* NdRu2CP [Cmcm]: DFT-PBEsol a 3.831 Å, cell parameter along the b axis 10.89 Å, cell parameter along the c axis 7.028 Å, crystal density 8.820 g/cc, mean NN distance 2.135 Å
* RuCoSi4 [R-3m]: DFT-r2SCAN a 3.776 Å, cell parameter along the c axis 39.80 Å, crystal density 5.521 g/cc, mean NN distance 2.331 Å, minimum distance from Si to its nearest neighbors 2.244 Å, first-shell Si bond distance (max.) 2.673 Å
* ZrTi2V6 [C2/m], at 10 GPa: DFT-PBEsol a 9.150 Å, cell parameter along the b axis 4.272 Å, cell parameter along the c axis 6.561 Å, crystal density 6.597 g/cc, mean NN distance 2.495 Å, minimum distance from Ti to its nearest neighbors 2.504 Å
* HfTi3O8 [Cm], +2% biaxial strain in the (001) plane: DFT-r2SCAN a 10.75 Å, cell parameter along the b axis 3.922 Å, cell parameter along the c axis 7.567 Å, crystal density 5.052 g/cc, mean NN distance 1.940 Å, minimum distance from O to its nearest neighbors 1.886 Å
* monoclinic C$_4$H$_4$As$_8$ [P2$_1$/c], at 16 GPa: DFT-r2SCAN a 9.538 Å, cell parameter along the b axis 5.494 Å, cell parameter along the c axis 10.94 Å, crystal density 5.298 g/cc, mean NN distance 1.601 Å, minimum distance from H to its nearest neighbors 1.079 Å
* monoclinic C$_2$H$_6$Cd [P2$_1$/c]: HSE06+D3 a 7.320 Å, cell parameter along the b axis 7.529 Å, cell parameter along the c axis 8.135 Å, crystal density 2.414 g/cc, mean NN distance 1.208 Å, β angle of the conventional unit cell 119.0 degrees
* triclinic FeAlAg$_2$Cl$_6$I$_2$ [P1], spins ferromagnetic: DFT-r2SCAN a 5.845 Å, cell parameter along the b axis 6.022 Å, cell parameter along the c axis 21.73 Å, crystal density 3.344 g/cc, mean NN distance 2.308 Å
* monoclinic Ru$_2$La$_3$Ge$_3$ [C2/m]: DFT-r2SCAN a 16.32 Å, cell parameter along the b axis 4.497 Å, cell parameter along the c axis 5.254 Å, crystal density 7.348 g/cc, mean NN distance 2.718 Å, β angle of the conventional unit cell 101.2 degrees
* monoclinic Al$_2$GaIn$_3$N$_6$ [Pm], Pm order with 38% unlike pairs: DFT-r2SCAN a 5.795 Å, cell parameter along the b axis 3.308 Å, cell parameter along the c axis 8.117 Å, crystal density 5.892 g/cc, mean NN distance 1.964 Å
* trigonal Ge$_3$S$_2$Te$_4$ [P3m1], at 2 GPa: r2SCAN+rVV10 a 3.628 Å, cell parameter along the c axis 18.86 Å, crystal density 6.120 g/cc, mean NN distance 2.645 Å, minimum distance from Ge to its nearest neighbors 2.475 Å, first-shell Ge bond distance (max.) 2.780 Å
* orthorhombic SnAg$_2$Se$_2$Te [Cmc2$_1$]: DFT-HSE06 a 12.95 Å, cell parameter along the b axis 7.646 Å, cell parameter along the c axis 7.271 Å, crystal density 5.719 g/cc, mean NN distance 2.608 Å, minimum distance from Ag to its nearest neighbors 2.658 Å
* triclinic HgCdMg$_4$Se$_6$ [P1]: DFT-HSE06 a 7.363 Å, cell parameter along the b axis 7.363 Å, cell parameter along the c axis 7.377 Å, crystal density 4.498 g/cc, mean NN distance 2.587 Å
* tetragonal HgCu$_2$SiSe$_4$ [I-42m]: DFT-r2SCAN a 5.754 Å, cell parameter along the c axis 10.88 Å, crystal density 6.192 g/cc, mean NN distance 2.381 Å [experimental value: HgCu2SiSe4 (wurtz-stannite, Pmn21): density 6.248 g/cm³ (300 K, X-ray)]
* orthorhombic SnCu$_2$Te$_3$ [Imm2]: DFT-r2SCAN a 4.362 Å, cell parameter along the b axis 12.99 Å, cell parameter along the c axis 6.081 Å, crystal density 6.061 g/cc, mean NN distance 2.610 Å, minimum distance from Cu to its nearest neighbors 2.571 Å [experimental value: a = 4.274, b = 12.833 Å (powder XRD, on the paper's own axes); SnCu2Te3 (cubic, F-43m): density 6.29 g/cm³ (X-ray density, X-ray diffraction)]
* monoclinic Sr$_2$Ge$_3$Se$_8$ [C2/m], at 4 GPa: DFT-r2SCAN a 14.45 Å, cell parameter along the b axis 7.372 Å, cell parameter along the c axis 6.424 Å, crystal density 5.220 g/cc, mean NN distance 2.572 Å, minimum distance from Ge to its nearest neighbors 2.485 Å
* CaO4 [P2/m]: r2SCAN+D3(BJ) a 3.228 Å, cell parameter along the b axis 3.219 Å, crystal density 2.771 g/cc, mean NN distance 1.573 Å, β angle of the conventional unit cell 97.23 degrees
* trigonal Zn$_5$CdSSe$_5$ [P3m1], -1.6% uniaxial strain along [11-20]: DFT-HSE06 a 4.049 Å, cell parameter along the c axis 19.98 Å, crystal density 5.128 g/cc, mean NN distance 2.449 Å, minimum distance from Se to its nearest neighbors 2.465 Å, first-shell Se bond distance (max.) 2.653 Å
* orthorhombic CuRhLu$_2$Ge$_4$ [Amm2], -2% uniaxial strain along [010]: DFT-r2SCAN a 4.291 Å, cell parameter along the b axis 3.879 Å, cell parameter along the c axis 17.29 Å, crystal density 9.316 g/cc, mean NN distance 2.533 Å, minimum distance from Lu to its nearest neighbors 2.999 Å
* orthorhombic Hg$_2$Ge$_2$SeS [Pmm2]: DFT-PBEsol a 3.624 Å, cell parameter along the b axis 5.417 Å, cell parameter along the c axis 7.277 Å, crystal density 7.642 g/cc, mean NN distance 2.684 Å
* orthorhombic Ru$_2$CeCP [Cmcm], +2.25% biaxial strain in the (001) plane: DFT-r2SCAN a 3.948 Å, cell parameter along the b axis 11.28 Å, cell parameter along the c axis 6.909 Å, crystal density 8.316 g/cc, mean NN distance 2.153 Å, minimum distance from Ce to its nearest neighbors 2.685 Å [experimental value: Ru2CeCP (Cmcm): a = 3.89 Å (on the paper's own axes)]
* orthorhombic TaSn$_2$MnO$_8$ [Cmmm]: DFT-r2SCAN a 6.567 Å, cell parameter along the b axis 6.686 Å, cell parameter along the c axis 6.318 Å, crystal density 7.198 g/cc, mean NN distance 1.980 Å
* cubic GaMnPd$_2$ [Fm-3m], at 5 GPa: DFT-PBEsol a 6.043 Å, crystal density 10.16 g/cc, mean NN distance 2.617 Å, minimum distance from Mn to its nearest neighbors 2.617 Å, first-shell Mn bond distance (max.) 2.617 Å, relative volume variation -2.674 % [experimental value: GaMnPd2 (L2_1, Fm-3m) at ambient pressure: a = 6.18 Å]
* triclinic GaS$_2$ [P-1]: HSE06+D3 a 3.681 Å, cell parameter along the b axis 5.247 Å, cell parameter along the c axis 7.512 Å, crystal density 3.183 g/cc, mean NN distance 2.205 Å
* delafossite PdRhO$_2$, -1.6% uniaxial strain along [0001]: DFT-r2SCAN a 3.061 Å, cell parameter along the c axis 17.82 Å, crystal density 8.314 g/cc, mean NN distance 1.991 Å, minimum distance from Pd to its nearest neighbors 1.979 Å, first-shell Pd bond distance (max.) 1.979 Å [experimental value: unstrained PdRhO2 (R-3m): a = 3.024, c = 18.096 Å (295 K, powder X-ray diffraction)]
* tetragonal Co$_2$Y$_2$LaB$_2$N$_3$ [I4/mmm]: DFT-PBEsol a 3.509 Å, cell parameter along the c axis 20.17 Å, crystal density 6.664 g/cc, mean NN distance 2.002 Å
* ZrV2C [Cmcm], -1.2% biaxial strain in the (010) plane: DFT-r2SCAN a 3.137 Å, cell parameter along the b axis 9.333 Å, cell parameter along the c axis 6.921 Å, crystal density 6.723 g/cc, mean NN distance 2.266 Å, minimum distance from C to its nearest neighbors 2.169 Å
* orthorhombic CrAsSe [Pca2$_1$], spins parallel: DFT-PBEsol a 6.023 Å, cell parameter along the b axis 6.044 Å, cell parameter along the c axis 6.016 Å, crystal density 6.245 g/cc, mean NN distance 2.473 Å
* monoclinic Cu$_4$SiGeTe$_6$ [Cm], -1.6% biaxial strain in the (100) plane: DFT-r2SCAN a 7.338 Å, cell parameter along the b axis 12.38 Å, cell parameter along the c axis 7.170 Å, crystal density 5.995 g/cc, mean NN distance 2.532 Å, minimum distance from Ge to its nearest neighbors 2.584 Å
* trigonal Co$_8$HfMg$_3$ [P3m1]: DFT-PBEsol a 4.754 Å, cell parameter along the c axis 7.788 Å, crystal density 7.876 g/cc, mean NN distance 2.480 Å
* CdMnSe2 [Cm]: DFT-r2SCAN a 7.324 Å, cell parameter along the b axis 4.260 Å, cell parameter along the c axis 7.343 Å, crystal density 5.000 g/cc, mean NN distance 2.566 Å, β angle of the conventional unit cell 109.4 degrees
* triclinic C$_{16}$H$_{22}$Br$_6$F$_2$N$_2$Sn [P-1]: rVV10 a 7.239 Å, cell parameter along the b axis 8.117 Å, cell parameter along the c axis 11.04 Å, crystal density 2.424 g/cc, mean NN distance 1.336 Å
* orthorhombic Au$_2$Pt$_3$Ti [Cmmm]: DFT-r2SCAN a 4.017 Å, cell parameter along the b axis 12.14 Å, cell parameter along the c axis 3.903 Å, crystal density 17.92 g/cc, mean NN distance 2.760 Å